Computed values

N<sub>5</sub>Ta<sub>4</sub>W (P-6m2)
functional: PET-OMat-S (machine-learned potential)
lowest zone-center optical phonon frequency (negative if imaginary): 72.86 cm⁻¹

Ga4TeSe2S (P3m1)
functional: LDA
hole effective mass (harmonic mean over directions): 0.285 mₑ

Nb3Hf2C2N3 (Imm2)
functional: MACE-MPA-0 (machine-learned potential)
bulk modulus K: 290 GPa

In2AlAs3 (Cc), +2% biaxial strain in the (010) plane
functional: GGA-PBEsol
unit-cell edge length a: 7.423 Å
b lattice parameter: 12.46 Å
cell parameter along the c axis: 7.423 Å
calculated density: 4.938 g/cm^3
avg. NN distance r<sub>NN</sub>: 2.535 Å
minimum distance from As to its nearest neighbors: 2.472 Å

BiBr<sub>4</sub>Li (C2/m)
functional: MACE-MPA-0+D3(BJ) (machine-learned potential)
formation energy: -1.3 eV/atom

GeO<sub>8</sub>Si<sub>3</sub> (C2)
functional: MACE-MPA-0+D3(BJ) (machine-learned potential)
cell volume per atom: 14 A^3/atom

fcc tungsten
functional: MEAM (force field)
remark: doubtful: the cell is unstable against strain in DFT
Voigt–Reuss–Hill shear modulus: 38.41 GPa
E<sub>Hill</sub>: 110.5 GPa
C<sub>11</sub>: 307.9 GPa
C<sub>12</sub>: 294.7 GPa
C<sub>44</sub>: 98.74 GPa
ν<sub>H</sub>: 0.438
observed: W (Im-3m): shear modulus 151.4 GPa (single crystal), Young's modulus 415 GPa (polycrystal, annealed, 99.5 wt% W), Poisson's ratio 0.28 (polycrystal, 295 K)

HfZrO4 (I-4m2)
functional: GGA-PBE
cell volume per atom: 14 A^3/atom

Al<sub>2</sub>B<sub>2</sub>N<sub>3</sub>Sb (P-6m2)
functional: r2SCAN+rVV10
calculated density: 3.519 g/cm^3
avg. NN distance r<sub>NN</sub>: 2.145 Å
unit-cell edge length a: 3.704 Å
average distance from the Sb site to its 3 nearest neighbors: 2.138 Å

CaCl<sub>4</sub>Cu, freestanding sheet
functional: MACE-MPA-0 (machine-learned potential)
remark: without LO-TO splitting
highest-frequency Γ mode without LO–TO splitting: 249 cm⁻¹

MgO<sub>3</sub>Zn<sub>2</sub> (P3m1), -0.75% isotropic strain within the (10-10) plane
functional: GGA-PBEsol
cell volume per atom: 12 A^3/atom

Mn5Ga3 (P63/mcm)
functional: WC
net magnetic moment μ: 1.8 μB per atom

rutile VO2 (P42/mnm)
functional: revTPSS
remark: doubtful: it includes the strain energy of another functional's geometry
formation energy: -2.3 eV/atom
observed: formation enthalpy -713 kJ/mol, or -2.46 eV/atom (tetragonal)

S<sub>4</sub>VZr (P-6m2), (0001) biaxial strain, ε<sub>∥</sub> = +1%, ε<sub>⊥</sub> = 0
functional: HSE03
largest local spin magnetic moment μ<sub>spin</sub>: 1.219 μ_B

Ga<sub>3</sub>InS<sub>3</sub>Se (P3m1), +0.8% isotropic strain within the (0001) plane
functional: optB88-vdW
theoretical direct gap E<sub>g</sub>,dir: 0.642 eV

wurtzite gallium antimonide (P6<sub>3</sub>mc)
functional: PW91
cell volume per atom: 30 A^3/atom

B20 manganese monosilicide (P2<sub>1</sub>3), uniaxial strain ε = -1.6% along [111]
functional: LDA
unit-cell edge length a: 4.421 Å
calculated density: 6.383 g/cm^3
avg. NN distance r<sub>NN</sub>: 2.239 Å
minimum distance from Mn to its nearest neighbors: 2.218 Å
longest Mn bond length in the first coordination shell: 2.737 Å
average Poisson strain: 0.337 %
observed: unstrained MnSi (P213): a = 4.556 Å (diffraction), density 5.85 g/cm³ (X-ray)

t-hafnium oxide
functional: HSE03
theoretical bandgap: 6.0 eV
observed: HfO2 (amorphous): band gap 5.7 eV (electron energy loss spectroscopy)

As<sub>2</sub>Mn<sub>2</sub>PtRu (Pmn2<sub>1</sub>), cell parameters taken from Mn<sub>2</sub>RuPtP<sub>2</sub>
functional: GGA-PBEsol
near-Fermi-level density of states (DOS, window half-width ≈ 0.4 eV): 0.469 states/eV per atom
spin polarization near the Fermi level: -20.73 %
largest local spin magnetic moment μ<sub>spin</sub>: 2.905 μ_B

In4P3As (Cm)
functional: r2SCAN+D3(BJ)
cell volume per atom: 26 A^3/atom

CuSbS<sub>2</sub> (copper antimony disulfide) (R3m), pressurized to 8 GPa
functional: vdW-DF2
remark: doubtful: it relaxed to a cell whose proportions differ from the given one's by over 8%
cell volume per atom: 23 A^3/atom
observed: CuSbS2 (Pnma) at ambient pressure: volume 20.70 Å³/atom (diffraction)

Hf<sub>4</sub>Si<sub>5</sub>Ti<sub>4</sub> (Cmmm), (001) biaxial strain, ε<sub>∥</sub> = +3%, ε<sub>⊥</sub> = 0
functional: GGA-PBE
avg. NN distance r<sub>NN</sub>: 2.675 Å
minimum distance from Hf to its nearest neighbors: 2.722 Å
longest Hf bond length in the first coordination shell: 3.251 Å

O<sub>5</sub>WZr (I4mm)
functional: LDA
calculated density: 4.377 g/cm^3
avg. NN distance r<sub>NN</sub>: 1.864 Å
unit-cell edge length a: 5.272 Å
cell parameter along the c axis: 9.694 Å
average distance from the Zr site to its 5 nearest neighbors: 2.010 Å

cubic perovskite rubidium cadmium fluoride
functional: GGA-PBEsol
lowest zone-center optical phonon frequency (negative if imaginary): 54.97 cm⁻¹
average high-frequency dielectric constant: 2.455
orientationally averaged refractive index in the long-wavelength limit: 1.567
linear birefringence (e-ray index minus o-ray index): 0.000